Computed values

Q: What does G0W0 from r2SCAN give for Dy₃NSe₃ (space group No. 62) (remark: 4f levels left out)?
A: The bandgap calculated with G0W0 is 2.37 eV.

Q: What does DFT-HSE06 give for Sc₁₆ZrGe₁₅O₅₆ (space group No. 166)?
A: The calculated band-gap energy (incl. SOC) is 5.48 eV.

Q: What does HSE06 with spin-orbit coupling where it matters, at 300 K give for SrSn₃Se₄ (space group No. 6)?
A: The m*_DOS,h (HSE06) is 0.41 m0.

Q: What does the study of doping limits (r2SCAN, against HSE06's band edges) give for Zn₂SiO₄-III?
A: The depth of the n-type pinning level below the bottom of the conduction band is -0.53 eV and the E_pin(p-type) − E_VBM is 1.55 eV.

Q: What does r2SCAN+rVV10 give for Ac2PtTe (space group P63/mmc)?
A: The net magnetic moment μ is 0.0 μ_B/atom.

Q: What does DFT-r2SCAN give for VCo (space group No. 65) (no spin)?
A: The ΔEf is 0.0 eV per atom.

Task: estimate the r2SCAN, with faces that a learned potential relaxed and DFT didn't result for HfTi3 (space group P63/mmc).
Answer: formation energy of a 5 nm nanoparticle from MLIP-relaxed slabs (no DFT relaxation) 0.351 eV per atom

Q: What does DFT-r2SCAN give for the (112̄0) surface plane of LaMg₄Cu (space group No. 189)?
A: The energy of hydrogen adsorption with the regularized-restored SCAN (r²SCAN) functional is -0.82 eV, the energy of sulfur adsorption with the regularized-restored SCAN (r²SCAN) functional is -3.42 eV and the r2SCAN adsorption energy of H relative to that of S is 2.60 eV.

Task: estimate the r2SCAN+rVV10 result for hexagonal close-packed Zr.
Answer: ρ_calc 6.51 g/cm^3, decomposition energy ΔEd (compound minus competing phases) 15 meV/atom, atomisation energy per atom 5.97 eV per atom and total density of states (TDOS) at EF 0.76 per eV per atom
As measured, it has a density of 6.49 g/cm³ (hcp, 298 K) and a cohesive energy of 611 kJ/mol (298 K).

Q: What does r2SCAN+rVV10 give for L12 ZrAl₃?
A: The volume is 17 A^3/atom.
Measurements on ZrAl3 (I4/mmm) find a volume of 17.34 Å³/atom (diffraction).

Q: What does G0W0 from r2SCAN, with the vacuum from r2SCAN give for the (0001) surface plane of Sc₆TeO₁₂ (space group No. 148)?
A: The EA (G0W0) is 2.41 eV and the ionisation energy of the most stable surface (G₀W₀) is 8.40 eV.

Q: What does DFT-r2SCAN give for the (1 1 0) surface plane of Ca₃AuSn₃ (space group No. 44)?
A: The specific surface energy is 0.6 J m⁻².

Task: estimate the DFT-r2SCAN result for the (1 1 0) surface plane of Ba₂CuHgO₄ (space group No. 123).
Answer: specific surface energy 0.7 J m⁻²

Task: estimate the DFT-r2SCAN result for Th2Fe3B6 (space group Cmmm).
Answer: net magnetic moment μ 0.0 μ_B/atom

Q: What does DFT-HSE06 give for MgCdSi2P4 (space group I-4)?
A: The calculated minimum vertical gap between the valence and conduction bands is 2.12 eV and the calculated band-gap energy (incl. SOC) is 2.11 eV.

Task: estimate the DFT-r2SCAN result for FeGaTeO₆ (space group No. 163).
Answer: mean linear thermal expansion coefficient at 300 K within the full quasi-harmonic approximation (r2SCAN) 7.7 ppm/K and degree of cancellation of the positive thermal expansivity contribution by negative-γ phonon modes at T = 300 K (r2SCAN meta-GGA) 0.00 %

Q: What does r2SCAN+rVV10 give for Ta₂Se (space group No. 129)?
A: The ΔEf is -0.5 eV per atom.

Q: What does DFT-HSE06 give for Ag26HgF27 (space group Fm-3m)?
A: The volume is 16 A^3/atom.

Task: estimate the DFT-r2SCAN result for the (1 0 0) surface plane of Ca₂Pd₂Sb (space group No. 43).
Answer: workfunction 3.3 eV

Task: estimate the optB86b-vdW result for BS (space group R3m).
Answer: ρ_calc 2.60 g/cm^3 and decomposition energy ΔEd (compound minus competing phases) 10 meV/atom

Task: estimate the the study of a defect (r2SCAN, against HSE06's band edges, with one trapped carrier's self-interaction removed) result for N(S) in Sc₂S₃ (space group No. 70).
Answer: energy of formation of the defect with the Fermi energy at the gap centre, in the growth limit that favours it 1.70 eV

Q: What does DFT-r2SCAN give for Ti₈CN₃ (space group No. 12) (remark: the magnetic order is undecided)?
A: The net magnetic moment μ is 0.2 μ_B/atom.

Q: What does a learned potential, on slabs that it relaxed and DFT didn't give for Y₂AuGa₃ (space group No. 156)?
A: The ⟨γ⟩_Wulff (MLIP-relaxed slabs, not DFT-relaxed) is 1.47 J m⁻², the area fraction of the dominant facet family in the Wulff shape (MLIP-relaxed slabs, no DFT relaxation) is 28 %, the equilibrium crystal shape (ECS) flatness (slabs relaxed by ML potential, not DFT) is 1.193, the equilibrium morphology elongation (slabs optimised with an ML potential, not with DFT) is 1 and the Wulff shape sphericity (MLIP-relaxed slabs, no DFT relaxation) is 0.96.

Task: estimate the DFT-r2SCAN result for the (1 1 1) surface plane of CaMg₄Au₂ (space group No. 136).
Answer: specific surface energy 0.9 J m⁻²

Task: estimate the DFT-r2SCAN result for FeCo₂Al₄ (space group No. 139).
Answer: volume 13 A^3/atom

Task: estimate the r2SCAN+rVV10 result for LuScO₂I₂ (space group No. 25).
Answer: ρ_calc 5.76 g/cm^3, decomposition energy ΔEd (compound minus competing phases) 54 meV/atom and atomisation energy per atom 5.71 eV per atom

Q: What does r2SCAN+rVV10 give for Ba₃(BO₃)As (space group No. 194)?
A: The ΔEf is -2.6 eV per atom.

Task: estimate the HSE06 with spin-orbit coupling result for Mg3Sb2 (space group P-3m1).
Answer: HSE06 direct–fundamental gap difference including SOC 1.20 eV and Eg(HSE06) − Eg(HSE06+SOC) 0.13 eV

Q: What does DFT-r2SCAN give for Sr2RuNbO6 (space group P4/mbm)?
A: The ρ_calc is 6.13 g/cm^3, the decomposition energy ΔEd (compound minus competing phases) is 33 meV/atom, the atomisation energy per atom is 6.00 eV per atom and the total density of states (TDOS) at EF is 0.18 per eV per atom.

Q: What does DFT-PBEsol give for LiMgPdSb (space group No. 216)?
A: The ΔEf is -0.6 eV per atom.

Task: estimate the DFT-r2SCAN result for the (2 0 1) surface plane of Sc₂MgGe₂ (space group No. 127).
Answer: workfunction 4.0 eV

Q: What does DFT-r2SCAN give for Ag₃F₈ (space group No. 14) (remark: the magnetic order is undecided)?
A: The net magnetic moment μ is 0.0 μ_B/atom.